According to revPBE, orthorhombic palladium diselenide (remark: it relaxed far from the starting structure; without LO-TO splitting) has a highest Γ-point phonon frequency of 252 cm⁻¹. In experiments on it, the highest zone-centre phonon is 271.5 cm⁻¹ (orthorhombic puckered pentagonal layered, 300 K, Raman).